When the (101̄) facet of Nb₈PbO₂₁ (space group P2/c, No. 13) is calculated with DFT-r2SCAN, the surface energy is 0.81 J/m².
When MgNi4Sn (space group F-43m) is calculated with DFT-r2SCAN, the shear modulus is 50 GPa and the Young's modulus is 136 GPa.
We ran r²SCAN+rVV10 on BiAu₂Ba₂ (space group Immm, No. 71) and found that its density is 9.43 g/cm³, its energy above competing phases is 64 meV/atom, its cohesive energy is 3.76 eV/atom and its states at Fermi level is 0.35 per eV per atom.
When CsZr12Si12Te8Se4I (space group Cmmm) is calculated with r²SCAN+rVV10, the net magnetic moment is 0.00 μB per atom.
When AlGe₁₄Si (space group F4̄3m, No. 216) is calculated with DFT-r2SCAN, the shear modulus is 41 GPa and the Young's modulus is 103 GPa.
We ran DFT-PBEsol on the (101) facet of V₇Sc₃C₈ (space group I4/m, No. 87) and found that its work function is 3.26 eV.
When L12 Ga₃Sc is calculated with BEEF-vdW, the formation energy is -0.47 eV per atom.
We ran DFT-r2SCAN on Mg₅TeSe₃S (space group P2₁, No. 4) and found that its volume is 26.8 Å³ per atom.
When the (110) surface of BiIn3Te2 (space group I4/mmm) is calculated with r²SCAN+rVV10, the surface energy is 0.40 J/m².
We ran DFT-r2SCAN on Au₄Pd (space group I4/m, No. 87) and found that its net magnetic moment is 0.00 μB per atom.
We ran r²SCAN+rVV10 on the (11-26) surface of Be4ON2 (space group R3m) and found that its surface energy is 2.28 J/m².
When TiMnFe2Ni4Sb4 (space group P-42m) is calculated with DFT-r2SCAN, the net magnetic moment is 0.00 μB per atom.
When Nb3S4 (space group P63/m) is calculated with r²SCAN+rVV10, the bulk modulus is 99 GPa.
When Cd3Al7B12 (space group P-6m2) is calculated with DFT-r2SCAN, the mean surface energy of the equilibrium shape is 0.59 J/m², the share of the equilibrium shape on its main form of face is 63 %, the flatness of the equilibrium shape is 4.82, the elongation of the equilibrium shape is 1 and the formation energy of a 5 nm particle is 0.070 eV per atom.
We ran rev-vdW-DF2 on SnCaF₆ (space group P2₁/c, No. 14) and found that its net magnetic moment is 0.00 μB per atom.
When Co₂SeO₃F₂ (space group Pnma, No. 62) is calculated with r²SCAN+U, the calculated band gap is 3.71 eV.
We ran DFT-r2SCAN on InKO₂ (space group P6₃/mmc, No. 194) and found that its net magnetic moment is 0.00 μB per atom.
When Sn₁₆Cd₇MoMg₈As₃₂ (space group P4̄, No. 81) is calculated with r²SCAN+rVV10, the bulk modulus is 57 GPa.
When IrCu (space group C2/m) is calculated with DFT-r2SCAN, the density is 16.50 g/cm³, the energy above competing phases is 29 meV/atom, the cohesive energy is 5.46 eV/atom and the states at Fermi level is 0.59 per eV per atom.
Experimentally, VSi2 (P6222) has a volume of 12.82 Å³/atom (diffraction). When C40 VSi2 (space group P6222) is calculated with DFT-r2SCAN, the volume is 12.5 Å³ per atom.
When the (0001) facet of Pd₆HfY (space group R3̄m, No. 166) is calculated with DFT-r2SCAN, the work function is 4.07 eV.
When PrSiC₆ (space group P6/mmm, No. 191) is calculated with r²SCAN+rVV10, the density is 4.19 g/cm³, the energy above competing phases is 19 meV/atom and the states at Fermi level is 0.25 per eV per atom.
We ran DFT-r2SCAN on the (101) facet of VTaAl₂N₄ (space group Pmmn, No. 59) and found that its surface energy is 2.45 J/m².
We ran DFT-r2SCAN on Th₂Tl₂O₅ (space group C2/m, No. 12) and found that its volume is 20.8 Å³ per atom.
Experimentally, TiO2 (P42/mnm) has a volume of 10.38 Å³/atom (diffraction). We ran DFT-r2SCAN on titania (TiO₂) (space group C2/m, No. 12) and found that its volume is 11.7 Å³ per atom.
When Gd₁₆Si₈O₃₇ (space group P1, No. 1) is calculated with DFT-r2SCAN, the formation energy is -3.47 eV per atom.
We ran DFT-HSE06 on Al₂₂Co₇O₄₀ (space group C2, No. 5) and found that its calculated band gap is 4.94 eV.
We ran DFT-PBEsol on WB₆O₁₂ (space group R3̄, No. 148) and found that its formation energy is -2.33 eV per atom.
We ran G0W0 with spin-orbit coupling on In₃AsSe₃ (space group Pmm2, No. 25) and found that its calculated band gap is 1.22 eV.
When HfPb₂O₄ (space group P4₂/mbc, No. 135) is calculated with DFT-r2SCAN, the net magnetic moment is 0.00 μB per atom.
We ran r²SCAN+rVV10 on In₄ZnCdSe₄S₄ (space group F4̄3m, No. 216) and found that its bulk modulus is 72 GPa.
We ran G₀W₀@r²SCAN (with r²SCAN's spin-orbit coupling added) on NbSe₂S₂ (space group C2/m, No. 12) and found that its calculated least direct gap by G0W0 with spin-orbit coupling is 1.88 eV and its calculated excess of the least direct gap over the band gap by G0W0 with spin-orbit coupling is 0.27 eV.